Computed values

Task: estimate the PET-MAD-S 1.6+D3(BJ) (machine-learned potential) result for Na2TeF6 (P-31m) (P-31m ordered phase, 67% dissimilar pairs).
Answer: energy relative to the ordered P312 structure -26.88 meV atom⁻¹

Q: What does r2SCAN-L give for Ca5Pt4 (C2/m) ((001) plane strained biaxially by +1.5%)?
A: The calculated Eg is 0.00 eV.

Task: estimate the HSE06 result for kaliochalcite (KH3Cu2S2O10).
Answer: net magnetic moment μ 0.11 μ_B/atom

Q: What does CHGNet 0.3.0+D3(BJ) (machine-learned potential) give for CH7F5N6O2S (P-1) (at 2 GPa) (remark: doubtful: it relaxed to a cell whose proportions differ from the given one's by over 8%)?
A: The volume is 8.7 Å3/atom.
In the lab, CH7F5N6O2S (P-1) at ambient pressure shows a volume of 10.11 Å³/atom (293 K, diffraction).